DFT results

rhombohedral La₂PdCuO₆ (space group R-3, #148) by SevenNet-l3i5 (machine-learned potential) -> volume 12.6 Å³/atom
trigonal Hf₃SSe₅ (space group P31m, #157) by HSEsol -> calculated smallest direct gap 2.018 eV
monoclinic Nb₂SnTe₆ (space group C2/m, #12) by TM -> calculated band gap 0.00 eV
orthorhombic MoCu (space group Pnma, #62) by vdW-DF3-opt1 -> volume 13.5 Å³/atom
Pd2S (space group P63/mmc) by N12-SX -> calculated band gap 0.00 eV
trigonal WTeO₆ (space group P3, #143) by hybrid DFT (HSE06) (remark: doubtful: it includes the strain energy of another functional's geometry) -> energy relative to the R-3 order -1.100 meV/atom
monoclinic C₂H₆Zn (space group P2₁/c, #14), pressurized to 2 GPa by HSE06+D3 -> calculated smallest direct gap 5.556 eV, hole mass (harmonic mean over directions) 1.467 m_e
tetragonal MnCo₃Pd₂Ni₂ (space group P-4m2, #115) by DFT (r2SCAN) -> longitudinal speed of sound in a polycrystal 5.433 km/s, transverse speed of sound in a polycrystal 2.796 km/s, elastic Debye temperature 404.0 K
Pd2PtCo5 (space group Cmmm) by PET-OMat-S (machine-learned potential) -> bulk modulus 159 GPa
L10 CoPt, shear strain of +3.38% between the [100] and [001] directions by DFT (PBEsol) -> density of states within about 0.2 eV of the Fermi level 1.107 states/eV per atom, mean Fermi velocity 3.823 10⁵ m/s, spin polarisation near the Fermi level -61.71 %, largest spin moment on one atom 1.799 μB, energy relative to the unstrained cell 6.956 meV/atom, shear stress 5.102 GPa; vs measured: CoPt (P4/mmm): ordered moment = 1.7 μB (for Co, on a powder)
rhombohedral In₄Sn₃ (space group R-3m, #166) by MS1 (remark: doubtful: it includes the strain energy of another functional's geometry) -> energy of formation 0.05 eV/atom
Co2PtNi (space group Amm2) by SOGGA -> largest spin moment on one atom 1.799 μB
tetragonal GdSn₃ (space group P4/mmm, #123), -0.5% [110] uniaxial strain by CHGNet 0.3.0 (machine-learned potential) -> energy relative to the unstrained cell -0.035 meV/atom, uniaxial stress, positive in tension 0.058 GPa
chalcopyrite CuGaTe₂ (space group I-42d, #122), +1% strain along [110], no Poisson relaxation by PET-OMat-S (machine-learned potential) -> energy relative to the unstrained cell 0.797 meV/atom, uniaxial stress, positive in tension 0.862 GPa
cubic Y₃PbC (space group Pm-3m, #221), under biaxial strain of -1.6% in the (110) plane by TM -> calculated band gap 0.00 eV
Ta2Cr (space group I4/mmm), -0.5% uniaxial strain along [110] by v2-sregTM -> density of states within about 0.2 eV of the Fermi level 1.158 states/eV per atom, mean Fermi velocity 3.694 10⁵ m/s